DFT results

Compound	Space group	Case	measured	Theory	Remark	Result
Nb3Ir	Pm-3n	-0.5% uniaxial strain along [111]	unstrained Nb3Ir (Pm-3n): volume = 16.92 Å³/atom (diffraction)	PET-OMAD-S (machine-learned potential)	-	cell volume per atom 16.7 Å³ per atom
monoclinic La2SiO5	No. 15	+3% (001) biaxial strain	unstrained La2SiO5 (P21/c): refractive index = 1.875 (at 589 nm, greatest principal value)	DFT-PBEsol	-	minimum optical phonon frequency ω_min at the Γ point (imaginary modes negative) 55.30 cm-1; relative permittivity εr (electronic contribution, averaged over directions) 3.562; direction-averaged n(0) 1.887
HBr phase III	-	-	-	rev-vdW-DF2	-	calculated minimum direct energy gap 4.463 eV
cubic PbGaMg4	No. 227	-	-	DFT-PBEsol	-	cell volume per atom 24.4 Å³ per atom
Sn6Ge5Pb	P3m1	-	-	DFT-HSE06	doubtful: it includes the strain energy of another functional's geometry	formation energy per atom 0.16 eV per atom
monoclinic CdSn5Te6	No. 12	+2% [010] uniaxial strain	-	DFT-r2SCAN	-	total energy per atom referenced to zero strain 1.905 meV per atom; axial stress under uniaxial loading (tensile positive) 0.996 GPa
orthorhombic Sn3Ge4Si3	No. 44	+1.5% (001) biaxial strain	-	DFT-HSE06	-	calculated bandgap energy 0.52 eV
tetragonal RuLuSr2O6	No. 123	-	RuLuSr2O6 (P21/c): volume = 13.36 Å³/atom (diffraction)	DFT-PBEsol	not the ground state	cell volume per atom 13.5 Å³ per atom
cubic AgPd2Mg	No. 225	-	-	DFT-r2SCAN	-	density of states within about 0.2 eV of the Fermi energy 0.186 states/eV per atom; avg. Fermi velocity vF 10.18 10⁵ m/s
orthorhombic ZnCdSe2	No. 38	-	-	DFT-r2SCAN	-	density of states within about 0.2 eV of the Fermi energy 0.077 states/eV per atom
cubic VS2	No. 205	-	-	DFT-r2SCAN	-	largest local spin magnetic moment μ_spin 2.346 μ_B
LiHg2AlSe4	I-4	-	-	PET-OMat-S+D3(BJ) (machine-learned potential)	-	minimum optical phonon frequency ω_min at the Γ point (imaginary modes negative) 25.94 cm-1